When TlPdF₃ [Pm3̄m, no. 221] is calculated with RPA@r2SCAN, the formation energy is -1.45 eV/atom.

When BiAsSe3 [R3m] is calculated with r2SCAN+D3(BJ), the formation energy is -0.23 eV/atom.

When Hf₂Zr₂CN₃ [P3m1, no. 156] (+1.5% equibiaxial strain in (0001)) is calculated with r2SCAN meta-GGA, the volume is 12.3 Å³/atom.

We ran r2SCAN meta-GGA on ScIr2Ga4 [R-3m] and found that its density of states within about 0.2 eV of the Fermi level is 0.419 states/eV per atom, its shear modulus (Hill average) is 45.79 GPa, its Young's modulus (Hill average) is 125.1 GPa, its elastic constant C11 is 250.8 GPa, its elastic constant C12 is 148.6 GPa and its elastic constant C13 is 90.18 GPa.

When CrAl₂ [Pnma, no. 62] (antiferromagnetic order between adjacent (010) planes) is calculated with DFT (PBEsol), the net magnetic moment is 0.00 μB/atom.

We ran rMS-RPBEl on Ga₂AlN₂P [P3m1, no. 156] (10 GPa) and found that its density of states within about 0.2 eV of the Fermi level is 0.089 states/eV per atom.

We ran DFT (PBEsol) on GaAl₂PAs₂ [Imm2, no. 44] (-2% equibiaxial strain in (100)) and found that its lattice constant a is 4.014 Å, its lattice constant b is 11.65 Å, its lattice constant c is 5.488 Å, its density is 3.942 g/cm³, its mean distance to the nearest neighbour is 2.372 Å and its shortest distance from As to its first shell of neighbours is 2.420 Å.

We ran CAM-B3LYP on GeAsSe [Pnna, no. 52] (+2.25% equibiaxial strain in (001)) and found that its calculated band gap is 4.83 eV.

When SrAsH [R3m, no. 160] (-1.5% equibiaxial strain in (0001)) is calculated with r2SCAN-L, the mean electron effective mass is 0.38 m_e.

When Ni₂Co₄Al₃ [P3̄m1, no. 164] is calculated with r2SCAN+rVV10, the formation energy is -0.21 eV/atom.

We ran HSE06 hybrid DFT on Y₄Sb₃S [Pmm2, no. 25] (in the unit cell of Y₄Sb₃Se) and found that its calculated band gap is 0.00 eV.

We ran HSE06 hybrid DFT on Rb₃SbTe₄ [I4̄3m, no. 217] and found that its formation energy is -0.77 eV/atom.

We ran DFT (PBEsol) on Hg4STe3 [R3m] and found that its volume is 32.3 Å³/atom.

When Mn₂PtPdNi₂ [P4/mmm, no. 123] (6 GPa) is calculated with DFT (PBEsol), the density of states within about 0.2 eV of the Fermi level is 1.112 states/eV per atom, the spin polarisation near the Fermi level is -9.96 %, the largest spin moment on one atom is 3.484 μB, the magnetocrystalline anisotropy (positive for an easy axis) is 0.253 meV/atom, the magnetocrystalline anisotropy per volume (positive for an easy axis) is 3.233 MJ/m³ and the orbital moment of the most magnetic element is 0.006 μB.

When ordered Sn₀.₃₁₂₅Ge₀.₆₂₅Si₀.₀₆₂₅ [P3m1, no. 156] is calculated with GFN1-xTB (tight binding), the volume is 26.7 Å³/atom.

When K₄InBrCl₄ [Cm, no. 8] (+1.2% equibiaxial strain in (001)) is calculated with SOGGA, the hole mass (harmonic mean over directions) is 0.990 m_e.

In experiments on InTaO4 (P2/c), the highest zone-centre phonon is 829 cm⁻¹ (powder, Raman scattering). When wolframite InTaO4 [P2/c] is calculated with DFT (PBEsol) (remark: without LO-TO splitting), the highest zone-center phonon frequency is 804 cm-1.

We ran TM on Cu₄MnNiGe₂S₈ [Amm2, no. 38] and found that its density of states within about 0.4 eV of the Fermi level is 0.357 states/eV per atom, its spin polarisation near the Fermi level is 1.02 % and its largest spin moment on one atom is 4.076 μB.

When AlIn2GaP3Sb [Pm] is calculated with r2SCAN meta-GGA, the calculated band gap is 0.80 eV.

When Mn₅Ga₆ [Immm, no. 71] is calculated with TASK, the density of states within about 0.4 eV of the Fermi level is 0.406 states/eV per atom, the spin polarisation near the Fermi level is -33.59 % and the largest spin moment on one atom is 3.444 μB.

When Ag₃AuCd₂O₈ [P1̄, no. 2] (-3.6% equibiaxial strain in (010)) is calculated with r2SCAN meta-GGA, the energy relative to the unstrained cell is 20.54 meV/atom and the mean in-plane stress, positive in tension is -7.303 GPa.

We ran rVV10 on C₁₀H₄F₃NO₂S [P2₁/c, no. 14] (4 GPa) (remark: doubtful) and found that its mean electron effective mass is 6.49 m_e.

Experimentally, unstrained MgTi2O5 (Cmcm) has a volume of 11.37 Å³/atom (diffraction). When karrooite (MgTi₂O₅) [Cmcm, no. 63] (+0.8% equibiaxial strain in (010)) is calculated with GFN1-xTB (tight binding), the volume is 10.0 Å³/atom.

When C₆H₁₂N₂O₄Sn [C2/c, no. 15] is calculated with DFT (PBEsol) (remark: doubtful: it includes the strain energy of another functional's geometry), the formation energy is -0.50 eV/atom.